First-principles data

| crystal | symmetry | system | expt. | method | remark | result |
|---|---|---|---|---|---|---|
| Na$_4$HF$_3$ | Pm$\bar{3}$m, cubic | - | - | PET-OMAD-S (machine-learned potential) | - | volume 12.8 Å³/atom |
| half-Heusler TiCoSb | F$\bar{4}$3m, cubic | (001)-plane biaxial strain: -1.2% | - | WC | - | volume 16.2 Å³/atom |
| MnP-type IrSi | Pnma | - | - | DFT-r2SCAN | - | average DOS within approximately ±0.2 eV of the Fermi level 0.352 states/eV per atom |
| wurtzite InP | P63mc | - | InP (P63mc): band gap = 1.42 eV (nanostructure, 300 K, photoluminescence) | DFT-PBEsol | - | theoretical energy band gap 0.63 eV |
| rock-salt SrO | Fm$\bar{3}$m, cubic | (001)-plane biaxial strain: +1.5% | unstrained SrO (Fm-3m): highest zone-centre phonon = 224.2 cm⁻¹ (TO mode) | DFT-PBEsol | without LO-TO splitting | highest Γ-point phonon frequency 228 cm-1 |
| A15 V$_3$Ge | Pm$\bar{3}$n, cubic | - | bulk modulus = 173 GPa (4.2 K) | PET-OMAD-S (machine-learned potential) | - | compression modulus 174 GPa |
| InAl2N3 | I-4m2 | - | - | DFT (LDA) | - | enthalpy of formation -1.19 eV atom⁻¹ |
| TaAl | P4/mmm, tetragonal | - | TaAl (phase not stated): band gap = 0 eV (metallic, no gap) | PW91 | - | theoretical energy band gap 0.00 eV |
| MgZnO2 | P-6m2 | -1% biaxial strain in the (0001) plane | MgZnO2 (alloy, P63mc): band gap = 4.5 eV (film) | GLLB-SC | - | theoretical smallest direct gap 3.828 eV |
| NaCl-type CaSe | - | - | - | DFT (LDA) | - | directionally averaged hole effective mass (harmonic mean) 0.355 mₑ; Voigt–Reuss–Hill shear modulus 37.86 GPa; Young's modulus E in the Hill approximation 93.14 GPa; C11 133.4 GPa; C12 19.53 GPa; C44 28.65 GPa |
| W2PdB2 | Immm | - | - | PET-OMat-S (machine-learned potential) | - | min. optical phonon freq. at Γ (imag. as negative) 133.1 cm-1 |
| TiRu | R$\bar{3}$m, rhombohedral | - | - | TPSS | - | average DOS within approximately ±0.4 eV of the Fermi level 0.286 states/eV per atom |
| fcc Tc | - | - | Tc (hcp, P63/mmc): bulk modulus = 281 GPa (polycrystal, 298 K) | DFT-PBEsol | - | compression modulus 325 GPa |
| cubic perovskite CsHgF$_3$ | - | - | - | DFT-r2SCAN | doubtful | directionally averaged hole effective mass (harmonic mean) 0.870 mₑ |
| gamma-TiAl | P4/mmm, tetragonal | P = 5 GPa | TiAl (phase not stated) at ambient pressure: resistivity = 48.5 μΩ cm (fused sample) | DFT-r2SCAN | - | electrical resistivity at 300 K 15.7 uOhm cm |
| InCu$_2$Sn | P$\bar{6}$m2, hexagonal | at the lattice parameters of AgCu$_2$Sn | - | DFT-PBE | - | average DOS within approximately ±0.2 eV of the Fermi level 0.368 states/eV per atom; average band velocity magnitude at E$_F$ 10.53 10⁵ m/s |
| NiI | Fm$\bar{3}$m, cubic | - | - | DFT (LDA) | - | volume 18.9 Å³/atom |
| NbW$_3$ | Pm$\bar{3}$m, cubic | - | - | DFT-PBEsol | without LO-TO splitting | highest Γ-point phonon frequency 227 cm-1 |
| CaNi2Si2 | I4/mmm | - | - | DFT-r2SCAN | - | c-axis resistivity scaling figure of merit (ρ$_{0λ}$) 11.28 10⁻¹⁶ Ω m² |
| 3C-SiC | - | uniaxial strain ε = -1.2% along [110] | unstrained SiC (β, F-43m): density = 3.2 g/cm³ (powder) | DFT-PBEsol | - | crystal density 3.230 g/cc; mean nearest-neighbour distance 1.881 angstrom; distance from silicon to the closest atom in its first coordination shell 1.881 angstrom; largest Si–ligand distance in the first coordination shell 1.889 angstrom; mean lateral strain ε$_{lat}$ 0.190 % |
| zinc-blende CdS | - | (001)-plane biaxial strain: +4.5% | unstrained CdS (zincblende, F-43m): band gap = 2.4 eV (300 K, direct) | HSE06@PBE | - | theoretical smallest direct gap 1.782 eV |
| MgGeO$_3$ ilmenite | - | - | - | DFT-PBEsol | - | θ$_D$ from elastic constants 697.0 K |
| YGaN2 | P-4m2 | -2% biaxial strain in the (001) plane | - | DFT-r2SCAN | - | average electron effective mass 0.24 mₑ |
| cubic BAs | - | (111)-plane biaxial strain: +0.8% | - | BLYP | - | directionally averaged hole effective mass (harmonic mean) 0.235 mₑ; strain-induced change in total energy 1.738 meV/atom; average of the two in-plane principal stresses (tension taken as positive) 2.425 GPa |